Computed values

M08-SO gives Mg2SiO4 (space group #164) a calculated largest spacing between adjacent energy levels near the Fermi level of 9.455 eV and a calculated HOMO-LUMO gap of 9.455 eV. Experimentally, Mg2SiO4 (forsterite, Pnma) has a band gap of 8.7 eV (300 K, normal-incidence specular reflectance).

PBEsol predicts that KMnCl3 (space group P-1) has a calculated largest spacing between adjacent energy levels near the Fermi level of 2.627 eV and a calculated HOMO-LUMO gap of 2.627 eV.

HSE06 gives W incorporated on the Ti sublattice in LiNbO3-type TiZnO3 (sublattice concentration 1/8) a calculated largest spacing between adjacent energy levels near the Fermi level of 2.989 eV, a calculated HOMO-LUMO gap of 0.516 eV, a total magnetization of the cell of 2 μ_B and a maximum local spin moment of 1.389 μ_B. Experiment gives undoped TiZnO3 (R-3) a band gap of 3.1 eV.

HSE06 gives a neutral Ru-site vacancy in OsRuSe4 (space group #10) (24 atoms per supercell) a calculated largest spacing between adjacent energy levels near the Fermi level of 0.502 eV and a calculated HOMO-LUMO gap of 0.000 eV.

LDA gives a neutral Al vacancy (site 1 of 8) in Al8PAs5Sb2 (space group Cm) (32-atom cell) a calculated largest spacing between adjacent energy levels near the Fermi level of 0.592 eV and a calculated HOMO-LUMO gap of 0.000 eV.

HSE06 gives ordered ZnSe0.25Te0.75 (space group #215) a calculated largest spacing between adjacent energy levels near the Fermi level of 2.036 eV and a calculated HOMO-LUMO gap of 2.036 eV.

HSE06 predicts that Cs incorporated on the Ba sublattice (14-fold site) in Ba5P4 (space group #64) (sublattice concentration 1/20) has a calculated largest spacing between adjacent energy levels near the Fermi level of 1.550 eV and a calculated HOMO-LUMO gap of 0.000 eV.

r2SCAN+rVV10 gives a neutral native F interstitial in V2MgO2F6 (space group #5) (33 atoms per supercell) a calculated largest spacing between adjacent energy levels near the Fermi level of 1.914 eV and a calculated HOMO-LUMO gap of 0.000 eV.

HSE06 predicts that Cd incorporated on the Y sublattice (site 2 of 2) in InYO3 (space group #185) (sublattice concentration 1/6) has a calculated largest spacing between adjacent energy levels near the Fermi level of 2.805 eV, a calculated HOMO-LUMO gap of 0.000 eV, a total magnetization of the cell of 1 μ_B and a maximum local spin moment of 0.138 μ_B. Measurements on undoped InYO3 (P63cm) find a band gap of 3.8 eV (powder, diffuse reflectance edge).

r2SCANh gives GaIn2P3 (space group #4) a calculated largest spacing between adjacent energy levels near the Fermi level of 1.763 eV and a calculated HOMO-LUMO gap of 1.763 eV.

MGGAC gives Ag incorporated on the Mg sublattice in post-perovskite MgGeO3 (sublattice concentration 1/6) a calculated largest spacing between adjacent energy levels near the Fermi level of 2.153 eV and a calculated HOMO-LUMO gap of 0.739 eV. Experiment gives undoped MgGeO3 (Pbca) an optical gap of 5.68 eV (polycrystal, 295 K, diffuse reflectance).

r2SCAN+D3(BJ) predicts that beta-Y2Si2O7 has a calculated largest spacing between adjacent energy levels near the Fermi level of 5.481 eV and a calculated HOMO-LUMO gap of 5.481 eV.